First-principles data

Ga₃Al₂N₄P [Cm] ((010) in-plane biaxial strain of +1%) was studied in r²SCAN (remark: without LO-TO splitting), where its highest-frequency Γ mode without LO–TO splitting equals 679 cm-1.
FePb2 [P42/mnm] was studied in r²SCAN (remark: not the ground state; without LO-TO splitting), where its highest-frequency Γ mode without LO–TO splitting equals 215 cm-1.
TiRu₃ [Pm3̄m] was studied in GGA-PBEsol (remark: without LO-TO splitting), where its highest-frequency Γ mode without LO–TO splitting equals 240 cm-1.
SeO2 [Fdd2] was studied in PET-OMAD-S (machine-learned potential) (remark: without LO-TO splitting), where its highest-frequency Γ mode without LO–TO splitting equals 815 cm-1.
MnZnSi [P4/nmm] was studied in HISS (remark: not the ground state; doubtful; without LO-TO splitting), where its highest-frequency Γ mode without LO–TO splitting equals 360 cm-1.
Within GGA-PBEsol, CaPtAu₂ [P4/mmm] (remark: without LO-TO splitting) is found to have a highest-frequency Γ mode without LO–TO splitting of 250 cm-1.
Pt₃Au₂Cu [P3̄m1] (uniaxial [11̄00] strain of -1.5%) was studied in r²SCAN (remark: without LO-TO splitting), where its highest-frequency Γ mode without LO–TO splitting equals 240 cm-1.
Cd₄HgS₄Se [R3m] was studied in PET-OMat-S (machine-learned potential) (remark: without LO-TO splitting), where its highest-frequency Γ mode without LO–TO splitting equals 277 cm-1.
Mg₃Zn₂Se₂Te₃ [R3m] ((101̄0) in-plane biaxial strain of +3%, no out-of-plane cell relaxation) was studied in GGA-PBEsol (remark: without LO-TO splitting), where its highest-frequency Γ mode without LO–TO splitting equals 291 cm-1.
AgAlO₂ [I4̄2d] was studied in r²SCAN (remark: without LO-TO splitting), where its highest-frequency Γ mode without LO–TO splitting equals 836 cm-1. When AgAlO2 (3-layer polytype, R-3m) is measured, the highest zone-centre phonon is 711 cm⁻¹ (powder, Raman).
LiSrAs [P4/nmm] (lattice parameters set to LiSrP values) was studied in HSE (remark: without LO-TO splitting), where its highest-frequency Γ mode without LO–TO splitting equals 424 cm-1.
YNi3Cu2 [P6/mmm] was studied in HSE (remark: without LO-TO splitting), where its highest-frequency Γ mode without LO–TO splitting equals 301 cm-1.
Within PET-OMat-S (machine-learned potential), In₅As₂Sb₃ [Imm2] (remark: without LO-TO splitting) is found to have a highest-frequency Γ mode without LO–TO splitting of 198 cm-1.
Within r²SCAN, La₂SeO₅ [Aem2] (under 4 GPa pressure) (remark: without LO-TO splitting) is found to have a highest-frequency Γ mode without LO–TO splitting of 832 cm-1.
BaY₂O₄ [Fd3̄m] ((110) in-plane biaxial strain of +1.5%) was studied in r²SCAN (remark: without LO-TO splitting), where its highest-frequency Γ mode without LO–TO splitting equals 555 cm-1.
Within r²SCAN, MgCd₃S₄ [P3m1] (+3% [0001] uniaxial strain, lateral dimensions fixed) (remark: without LO-TO splitting) is found to have a highest-frequency Γ mode without LO–TO splitting of 347 cm-1.
InSnBi [F4̄3m] was studied in PET-OMat-S (machine-learned potential) (remark: without LO-TO splitting), where its highest-frequency Γ mode without LO–TO splitting equals 95 cm-1.
BaMoPO₆ [P312] was studied in GGA-PBEsol (remark: not the ground state; without LO-TO splitting), where its highest-frequency Γ mode without LO–TO splitting equals 769 cm-1.
Within HSE, LaRu₂GeP [I4mm] ((001) in-plane biaxial strain of +2%) (remark: without LO-TO splitting) is found to have a highest-frequency Γ mode without LO–TO splitting of 339 cm-1.
GaMg2Ge [R3m] was studied in PET-OMat-S (machine-learned potential) (remark: without LO-TO splitting), where its highest-frequency Γ mode without LO–TO splitting equals 231 cm-1.
Within GGA-PBEsol, Mg₆CdZn [I4/mmm] (remark: without LO-TO splitting) is found to have a highest-frequency Γ mode without LO–TO splitting of 238 cm-1.
Within r²SCAN, HfPt₂Au [I4/mmm] ((001) in-plane biaxial strain of +0.5%) (remark: without LO-TO splitting) is found to have a highest-frequency Γ mode without LO–TO splitting of 147 cm-1.
MoRh₂Al [P4/mmm] was studied in r²SCAN (remark: without LO-TO splitting), where its highest-frequency Γ mode without LO–TO splitting equals 350 cm-1.
Within Stillinger-Weber (force field), zincblende HgSe [F4̄3m] (-1.5% [111] uniaxial strain, lateral dimensions fixed) (remark: without LO-TO splitting) is found to have a highest-frequency Γ mode without LO–TO splitting of 220 cm-1. Experimentally, unstrained HgSe (F-43m) has a highest zone-centre phonon of 133 cm⁻¹ (90 K, Raman scattering).